Computed values

According to MACE-MPA-0 (machine-learned potential), WTiO4 (Cmmm) (remark: doubtful: it relaxed to a cell whose proportions differ from the given one's by over 8%) has an average volume per atom of 11.6 A^3/atom.
According to DFT-r2SCAN, Na2ZnSiO4 (Pc) has an average volume per atom of 12.5 A^3/atom. Measurements on it find a volume of 12.51 Å³/atom (diffraction).
At the MACE-MPA-0 (machine-learned potential) level, InSn (P4/mmm) shows an average volume per atom of 27.4 A^3/atom.
At the EAM (force field) level, W2Mo (Fmmm) shows an average volume per atom of 15.8 A^3/atom.
According to DFT-PBE, Cu2 Ge1 Mn1 S4 (Pmn2₁, orthorhombic) has an average volume per atom of 19.4 A^3/atom.
According to PET-MAD-S 1.6 (machine-learned potential), Ag3In2 (R-3m) has an average volume per atom of 19.9 A^3/atom.
According to DFT-PBE, BaSrTi2O6 (R3m) has an average volume per atom of 12.9 A^3/atom.
At the PET-MAD-S 1.6 (machine-learned potential) level, Au3AsS3 (R3c) shows an average volume per atom of 22.2 A^3/atom.
At the DFT-PBEsol level, TiAuAg2 (P4/mmm) shows an average volume per atom of 16.7 A^3/atom.
According to DFT-PBE, MgSiO3 (C2/m) has an average volume per atom of 9.4 A^3/atom. In the lab, MgSiO3 (Pbca) shows a volume of 10.42 Å³/atom (diffraction).
At the DFT-PBE level, TiAl3-type TaGa₃ shows an average volume per atom of 16.1 A^3/atom. In the lab, TaGa3 (I4/mmm) shows a volume of 16.05 Å³/atom (diffraction).
At the DFT (LDA) level, Ca1 F8 Mg1 Sr2 (I4/mmm, tetragonal) shows an average volume per atom of 13.2 A^3/atom.
According to DFT (LDA), ScMgAlO4 (Imma) has an average volume per atom of 10.4 A^3/atom.
At the PET-OMat-S (machine-learned potential) level, Ba1 Co1 O2 (P3₁21, trigonal) shows an average volume per atom of 17.5 A^3/atom. As measured, Ba1 Co1 O2 (P3121) has a volume of 16.62 Å³/atom (diffraction).
According to DFT-PBE, Co1 Ni1 Si4 (P4/mmm, tetragonal) has an average volume per atom of 13.0 A^3/atom.
According to DFT-PBE, Ni1 Pt3 S4 (Pmmm, orthorhombic) has an average volume per atom of 18.3 A^3/atom.